RhCo4 [R-3m], +1% uniaxial strain along [0001] / PBEsol / average strain perpendicular to the loading direction: -0.214 %
trigonal S₂SeZn₃ [P3m1], +3.6% biaxial strain in (0001), no Poisson relaxation / PBEsol / avg. NN distance rNN: 2.384 angstrom / distance from zinc to the closest atom in its first coordination shell: 2.347 angstrom / maximum distance from Zn to its first-shell neighbors: 2.474 angstrom
magnesioferrite (Fe₂MgO₄) / PBE (remark: not the ground state) / density of states N(E) averaged over approximately EF ± 0.4 eV: 0.588 states/eV per atom / spin polarization near EF: 0.15 % / maximum local spin moment: 3.926 μB [lab value: ordered moment = 2.48 μB (spinel, for Fe, Fe3+ on octahedral B site, 14 mol% Mg on A sites, neutron diffraction)]
PdNi2 [C2/c], +1.6% biaxial strain in the (010) plane / EAM (force field) / strain energy: 4.788 meV atom⁻¹ / average in-plane stress (tensile positive): 3.753 GPa
NbMoC2 [P4/mmm] / PET-MAD-S 1.6 (machine-learned potential) / Hill shear modulus: 120.9 GPa / VRH Young's modulus: 314.6 GPa / elastic stiffness constant C11: 398.8 GPa / elastic stiffness constant C12: 273.0 GPa / elastic stiffness constant C13: 111.0 GPa / elastic stiffness constant C33: 580.1 GPa
Ga3AlN4 [P3m1] / PBEsol / volume per atom: 11.1 A^3/atom
SiSn [P63mc] / HSE06 / computed direct band gap: 0.729 eV
tetragonal NbO₄Y [P4̄m2] / PBEsol / length of lattice vector a: 3.555 angstrom / cell parameter along the c axis: 5.346 angstrom / mass per unit volume: 6.041 g/cm^3 / avg. NN distance rNN: 2.088 angstrom [lab value: NbO4Y (C2/c): density = 5.52 g/cm³]
tetragonal CuN₂RbTi [P4̄m2], +1.6% (110) biaxial strain / r2SCAN / computed electronic band gap: 0.94 eV
orthorhombic BaI₂, +3% (001) biaxial strain / PBE / volume per atom: 46.0 A^3/atom [lab value: unstrained BaI2 (Pnma): volume = 42.18 Å³/atom (diffraction)]
In2GaSbAs2 [P3m1] / r2SCAN / volume per atom: 28.7 A^3/atom
Cd3Hg2S3Se2 [R3m] / HSE06+D3(BJ) / computed direct band gap: 0.623 eV